{"formula": "V5CoPb2", "sg": "P-4m2", "xc": "MACE-MPA-0 (machine-learned potential)", "remark": "without LO-TO splitting", "highest optical phonon frequency at Γ [cm^-1]": 202}
{"formula": "LaZn3O4", "sg": "Pm-3n", "xc": "SevenNet-0 (machine-learned potential)", "remark": "without LO-TO splitting", "highest optical phonon frequency at Γ [cm^-1]": 427}
{"formula": "TaFeNi2", "sg": "P4/mmm", "xc": "DFT-PBEsol", "remark": "without LO-TO splitting", "highest optical phonon frequency at Γ [cm^-1]": 265}
{"formula": "Mn2Pt2Ni5", "sg": "C2/m", "xc": "MACE-MPA-0 (machine-learned potential)", "remark": "without LO-TO splitting", "highest optical phonon frequency at Γ [cm^-1]": 258}
{"formula": "RbTaBr6", "sg": "R-3m", "xc": "DFT-PBEsol", "remark": "without LO-TO splitting", "highest optical phonon frequency at Γ [cm^-1]": 228}
{"formula": "HfSn3S6Se2", "sg": "C2", "xc": "SevenNet-l3i5 (machine-learned potential)", "remark": "without LO-TO splitting", "highest optical phonon frequency at Γ [cm^-1]": 299}
{"formula": "VZnCd2Sn3", "sg": "C2/m", "xc": "DFT-PBEsol", "remark": "not the ground state; without LO-TO splitting", "highest optical phonon frequency at Γ [cm^-1]": 205}
{"formula": "Sc8AsP3Te4", "sg": "R-3m", "xc": "DFT-PBEsol", "remark": "without LO-TO splitting", "highest optical phonon frequency at Γ [cm^-1]": 336}
{"formula": "Ca2PdGa3Al4", "sg": "P-4m2", "xc": "PET-OMat-S (machine-learned potential)", "remark": "without LO-TO splitting", "highest optical phonon frequency at Γ [cm^-1]": 322}
{"formula": "ZrAu4", "sg": "I4/m", "xc": "PET-OMAD-S (machine-learned potential)", "remark": "without LO-TO splitting", "highest optical phonon frequency at Γ [cm^-1]": 176}
{"formula": "AgZrP2", "sg": "P4/nmm", "xc": "DFT-PBEsol", "remark": "without LO-TO splitting", "highest optical phonon frequency at Γ [cm^-1]": 345}
{"formula": "Co4Zn3Sn", "sg": "I4/mmm", "xc": "SevenNet-0 (machine-learned potential)", "remark": "without LO-TO splitting", "highest optical phonon frequency at Γ [cm^-1]": 231}
{"formula": "La2CoAuC", "sg": "P4/mmm", "xc": "DFT-PBEsol", "remark": "without LO-TO splitting", "highest optical phonon frequency at Γ [cm^-1]": 767}
{"formula": "Sr3Ga", "sg": "P4/mmm", "xc": "HSE12s", "remark": "without LO-TO splitting", "highest optical phonon frequency at Γ [cm^-1]": 109}
{"formula": "chloranil (C6Cl4O2)", "xc": "SevenNet-l3i5+D3(BJ) (machine-learned potential)", "remark": "without LO-TO splitting", "highest optical phonon frequency at Γ [cm^-1]": 1721, "experiment": "highest zone-centre phonon 1690 cm⁻¹ (powder, FTIR absorption)"}
{"formula": "Nb3Ru2Mo2", "sg": "R-3m", "xc": "DFT-PBEsol", "remark": "without LO-TO splitting", "highest optical phonon frequency at Γ [cm^-1]": 236}
{"formula": "Mg4In4Sn", "sg": "Cm", "xc": "PET-OMAD-S (machine-learned potential)", "remark": "without LO-TO splitting", "highest optical phonon frequency at Γ [cm^-1]": 198}
{"formula": "Co2InAg3Au4", "sg": "Amm2", "xc": "SevenNet-l3i5 (machine-learned potential)", "remark": "not the ground state; without LO-TO splitting", "highest optical phonon frequency at Γ [cm^-1]": 181}
{"formula": "Cu2MgI4", "sg": "Cmmm", "xc": "DFT-PBEsol", "remark": "without LO-TO splitting", "highest optical phonon frequency at Γ [cm^-1]": 248}
{"formula": "C22H8NiO6S12", "sg": "P21/c", "case": "under 1.5 GPa pressure", "xc": "rVV10", "remark": "without LO-TO splitting", "highest optical phonon frequency at Γ [cm^-1]": 3165}
{"formula": "SnBrCl", "sg": "Cmmm", "xc": "rev-vdW-DF2", "remark": "without LO-TO splitting", "highest optical phonon frequency at Γ [cm^-1]": 207}
{"formula": "CH3F2NOS", "sg": "P-1", "case": "under 0.5 GPa pressure", "xc": "rVV10", "remark": "without LO-TO splitting", "highest optical phonon frequency at Γ [cm^-1]": 3073}
{"formula": "BaZnPb2", "sg": "I4/mmm", "xc": "DFT-PBEsol", "remark": "without LO-TO splitting", "highest optical phonon frequency at Γ [cm^-1]": 126}
{"formula": "Na5NpO6", "sg": "C2/m", "case": "under biaxial strain of +1.5% in the (100) plane", "xc": "DFT (r2SCAN)", "remark": "without LO-TO splitting", "highest optical phonon frequency at Γ [cm^-1]": 680}